| Compound | Space group | System | measured | Functional | Remark | Result |
|---|---|---|---|---|---|---|
| trigonal tellurium | P3₂21 | - | C33 71.7 GPa (trigonal, single crystal, 298 K), C44 31.4 GPa (trigonal, single crystal), Poisson's ratio 0.33 (hexagonal), longitudinal speed of sound 2610 m/s (hexagonal, 293 K), transverse speed of sound 1.41 km/s (polycrystal, 98% dense, ultrasonic pulse-echo), Debye temperature 153 K (low temperature limit) | DFT-r2SCAN | - | elastic constant C33 60.27 GPa; elastic constant C44 24.30 GPa; Poisson's ratio (Hill average) 0.216; longitudinal speed of sound in a polycrystal 2.321 km/s; transverse speed of sound in a polycrystal 1.397 km/s; elastic Debye temperature 139.2 K |
| HfSiO4 | Cmmm | - | - | SevenNet-l3i5 (machine-learned potential) | - | lowest optical phonon at the zone centre (negative if imaginary) 162.0 cm⁻¹ |
| zinc-blende aluminum arsenide | F-43m | - | highest zone-centre phonon 363 cm⁻¹ (zinc blende, Raman) | DFT-r2SCAN | without LO-TO splitting | highest zone-center phonon frequency 358 cm⁻¹ |
| Na₄GeO₃ | Cc | - | - | PBEsol0 | - | calculated band gap 3.48 eV |
| Co₃NiCu₄ | C2 | biaxial ε∥ = -0.5%, (100) plane | - | DFT-PBEsol | - | lattice constant a 4.985 Å; lattice constant b 9.846 Å; lattice constant c 4.287 Å; density 9.437 g/cm³; mean distance to the nearest neighbour 2.443 Å; shortest distance from Ni to its first shell of neighbours 2.427 Å |
| Cr₂O₃S₃ | Cmm2 | - | - | PBE+D3(BJ) | doubtful | density of states within about 0.2 eV of the Fermi level 0.202 states/eV per atom; spin polarisation near the Fermi level 65.87 % |
| ScVBr₆ | P-31m | [1-100] axis strained uniaxially by -2% | - | rVV10 | - | mean transverse strain 0.397 % |
| NbNF | Cmmm | - | - | optB88-vdW | - | density of states within about 0.2 eV of the Fermi level 0.515 states/eV per atom |
| ordered Ta₀.₅Nb₀.₅N | Imm2 | - | - | MACE-MPA-0+D3(BJ) (machine-learned potential) | - | lowest optical phonon at the zone centre (negative if imaginary) 136.7 cm⁻¹ |
| Pb₃SiGe₄ | P3m1 | [1-100] axis strained uniaxially by +1.5% | - | DFT-PBEsol | - | volume 28.9 Å³ per atom |
| ordered Sc₀.₅Al₀.₅N | C2/m | - | - | DFT-PBEsol | - | formation energy -1.61 eV per atom |
| Li2TiMoO6 | Pmm2 | - | - | CHGNet 0.3.0 (machine-learned potential) | doubtful: it relaxed to a cell whose proportions differ from the given one's by over 8% | volume 12.3 Å³ per atom |
| demicheleite-(Cl) (BiSCl) | Pnma | +3% uniaxial strain along [001] | unstrained BiSCl (SbSI type, Pnma): band gap 1.89 eV | HSE06@PBE | - | calculated band gap 2.49 eV |
| Fe3PtNi4 | P4/mmm | - | - | DFT-PBEsol | - | lattice constant a 5.060 Å; lattice constant c 3.567 Å; density 10.86 g/cm³; mean distance to the nearest neighbour 2.502 Å; shortest distance from Pt to its first shell of neighbours 2.530 Å; longest distance from Pt to its first shell of neighbours 2.550 Å |
| BiSbTa₂O₄S₄ | - | free-standing 2D crystal | - | LAK | doubtful | hole mass (harmonic mean over directions) 0.417 m_e |
| Be₁₂V | I4/mmm | biaxial ε∥ = -0.5%, (001) plane | - | DFT (LDA) | - | density of states within about 0.4 eV of the Fermi level 0.238 states/eV per atom; largest spin moment on one atom 0.000 μB |
| Zr₃V₂N₅ | Immm | - | - | DFT-PBEsol | - | formation energy -1.55 eV per atom |
| Ge₄Si₃C | Cm | biaxial ε∥ = -3.6%, (001) plane | - | DFT-PBEsol | - | volume 17.9 Å³ per atom |
| ordered Ge₀.₇₅Si₀.₂₅O₂ | R-3 | [1-100] axis strained uniaxially by +1.6% | - | MACE-MPA-0 (machine-learned potential) | - | volume 8.7 Å³ per atom |
| Eu₂SnBi₃ | P6₃/mmc | - | - | PBE+U | - | lattice constant a 6.793 Å; lattice constant c 10.35 Å |
| MnFe₂Co | Imm2 | - | - | DFT-PBE | - | calculated band gap 0.00 eV |
| Li₄CaCdSn₂ | R-3m | - | - | PBE+rVV10L | - | formation energy -0.40 eV per atom |
| boron nitride | P-6m2 | - | optical gap 6.04 eV (deep-UV cryogenic micro-photoluminescence of the exciton) | GW (G0W0 from PBE) | - | calculated band gap 5.80 eV |
| LiAg₂As | Fm-3m | - | - | SevenNet-l3i5 (machine-learned potential) | - | lowest optical phonon at the zone centre (negative if imaginary) 38.40 cm⁻¹ |
| TiPt₂PdSi₄ | Pm | biaxial ε∥ = -3%, (001) plane | - | PET-OMat-S (machine-learned potential) | - | energy relative to the unstrained cell 18.45 meV/atom; mean in-plane stress, positive in tension -6.646 GPa |
| KNaH₂Se₂ | Pm | - | - | revPBE | - | hole mass (harmonic mean over directions) 0.817 m_e |
| BaNb₄V₂O₁₆ | Amm2 | - | - | DFT-r2SCAN | - | net magnetic moment 0.00 μB per atom |
| Fe₇Co | Cmmm | - | - | PET-OMat-S (machine-learned potential) | - | formation energy 0.00 eV per atom |
| Sr2Au3Sb3O8 | R32 | on the lattice of Ba2Au3Sb3O8 | - | DFT-PBE | - | mean distance to the nearest neighbour 2.275 Å; mean distance from the Sr site to its 8 nearest neighbours 2.790 Å |
| PbCd₄S₅ | C2/m | - | - | DFT-HSE06 | - | calculated band gap 1.37 eV |
| LiBaGaF6 | P-31c | +1% uniaxial strain along [0001] | - | SevenNet-0+D3(BJ) (machine-learned potential) | - | energy relative to the unstrained cell 0.254 meV/atom; uniaxial stress, positive in tension 0.549 GPa |
| TaFe₂ | Fd-3m | - | - | EAM (force field) | - | volume 13.0 Å³ per atom |